DFT results

formula	space group	theory	bulk modulus [GPa]	experimental value
ZrMo2N4	Pbcn	r²SCAN	263	-
Rb₃LiZn₂Mo₄O₁₆	I4̄2d, tetragonal	r²SCAN	29	-
Cu₃VO₄	C2/c, monoclinic	r²SCAN+U	82	-
Ca₃Mg₄Si₄	Immm, orthorhombic	r²SCAN	55	-
Ni6AuGe2	P-3m1	r²SCAN	191	-
RuCu	R-3m	r²SCAN	223	-
CuAl₃Si₂O₁₀	Pca2₁, orthorhombic	r²SCAN	161	-
Ag₂V₂O₇	C2/c, monoclinic	r²SCAN+U	56	-
Li2Mg22N7F25	Pmm2	r²SCAN+rVV10	111	-
Mn₂Ti₂F₁₅	P2₁, monoclinic	r²SCAN+U+rVV10	15	-
GaZr₄P₂Se₄	P2/m, monoclinic	r²SCAN	41	-
CaAl₂O₄	P2₁/m, monoclinic	r²SCAN	169	-
Mg₈TiHg₇	P4/mmm, tetragonal	r²SCAN	59	-
NaPt₂Al₄	R3̄m, rhombohedral	GGA-PBEsol	45	-
KBa₂BiI₂	P3̄m1, trigonal	r²SCAN+rVV10	19	-
Sc₂AlC MAX phase	-	GGA-PBEsol	92	-
Ta5N6	P6322	r²SCAN	310	Ta5N6 (P63/mcm): bulk modulus 287 GPa (powder, synchrotron XRD in a diamond anvil cell to 41 GPa)
Mo₃Ga₃Ge₂As	C2, monoclinic	r²SCAN+rVV10	180	-
Sc2CoGe6	Amm2	r²SCAN	96	-
Tl3PbAl7O13	R3c	r²SCAN	40	-
GaAlSb2	R3m	r²SCAN	55	-
Y₅Ag₂Sb	I4/mcm, tetragonal	r²SCAN+rVV10	65	-
Ba₃SnS₅	I4/mcm, tetragonal	r²SCAN	39	-
ScHf₂N₂S₂	R3̄m, rhombohedral	r²SCAN	135	-
Ni₃W₇O₂₀	C2/m, monoclinic	r²SCAN	247	-
Ta4CN3	Fmm2	r²SCAN	343	-
SrCa(O₂)(OH)₂	P2₁/m, monoclinic	r²SCAN	41	-
Li13Zn4N7	R3m	r²SCAN	78	-
RbNbOBr4	C2	r²SCAN+rVV10	17	-
Ti₇V₂B₆C₅	Cmmm, orthorhombic	r²SCAN	260	-
BaCaSiO₄	P2₁2₁2₁, orthorhombic	r²SCAN	79	-
Cu₃Zn₂Al	P3̄m1, trigonal	r²SCAN	136	-